First-principles data

orthorhombic YbPtAl (space group Pnma) | r2SCAN | atomic volume: 19.3 A^3/atom
hexagonal Dy₅NiPb₃ (space group P6₃/mcm) | r2SCAN | atomic volume: 26.7 A^3/atom
monoclinic Ni₈SbP₂ (space group C2/m) | r2SCAN | atomic volume: 11.8 A^3/atom
orthorhombic Sc₂Cu₃Ga (space group Fmmm) | r2SCAN | atomic volume: 15.8 A^3/atom
rhombohedral Na₃Y₃TcO₈ (space group R3̄m) | r2SCAN | atomic volume: 14.0 A^3/atom
monoclinic TiNiPt₃ (space group C2/m) | r2SCAN | atomic volume: 14.3 A^3/atom
orthorhombic ordered Zr₀.₅Ti₀.₅ (space group Pmma) | r2SCAN | atomic volume: 20.4 A^3/atom
rhombohedral K₃La₃CeS₈ (space group R3̄m) | r2SCAN+rVV10 | atomic volume: 30.1 A^3/atom
monoclinic Ag₂ScNpO₆ (space group P2₁/c) | r2SCAN | atomic volume: 12.9 A^3/atom
monoclinic KNaMoO₄ (space group P2₁/m) | r2SCAN | atomic volume: 17.9 A^3/atom
trigonal AgBiZnF₆ (space group P3̄1c) | r2SCAN | atomic volume: 15.3 A^3/atom
tetragonal HfTi₂Nb (space group P4/mmm) | r2SCAN | atomic volume: 19.0 A^3/atom
tetragonal IrAg₂Zn₅ (space group I4/mmm) | r2SCAN | atomic volume: 14.6 A^3/atom
orthorhombic Y₆CuZn₅ (space group Cmmm) | r2SCAN | atomic volume: 22.3 A^3/atom
hexagonal YCo₂Al₃ (space group P6/mmm) | r2SCAN | atomic volume: 15.7 A^3/atom
rhombohedral ordered Zr₀.₅Ti₀.₅F₃ (space group R3̄m) | r2SCAN+U | atomic volume: 17.6 A^3/atom; vs experiment: Zr0.5Ti0.5F3 (Fm-3m): volume 17.29 Å³/atom (diffraction)
rhombohedral La₈Bi₄SbTe₃ (space group R3̄m) | r2SCAN+rVV10 | atomic volume: 35.2 A^3/atom
In2AlSb3 (space group I-4m2) | r2SCAN+rVV10 | atomic volume: 32.7 A^3/atom
rhombohedral K₄Y₃NpSe₈ (space group R3̄m) | r2SCAN+rVV10 | atomic volume: 29.0 A^3/atom
tetragonal Rb₂ThBr₂Cl₄ (space group I4/mmm) | r2SCAN+rVV10 | atomic volume: 33.3 A^3/atom
cubic Ca₄As₃ (space group I4̄3d) | r2SCAN+rVV10 | atomic volume: 25.0 A^3/atom; vs experiment: Ca4As3 (Pbam): volume 25.64 Å³/atom (150 K, diffraction)
monoclinic Ca₂SiO₄ (space group C2/c) | r2SCAN | atomic volume: 13.0 A^3/atom; vs experiment: Ca2SiO4 (P21/c): volume 14.02 Å³/atom (298 K, diffraction)
Hf2Zr3N4 (space group P-3m1) | r2SCAN | atomic volume: 13.2 A^3/atom
monoclinic CsLiHgF₄ (space group P2₁/m) | r2SCAN | atomic volume: 16.9 A^3/atom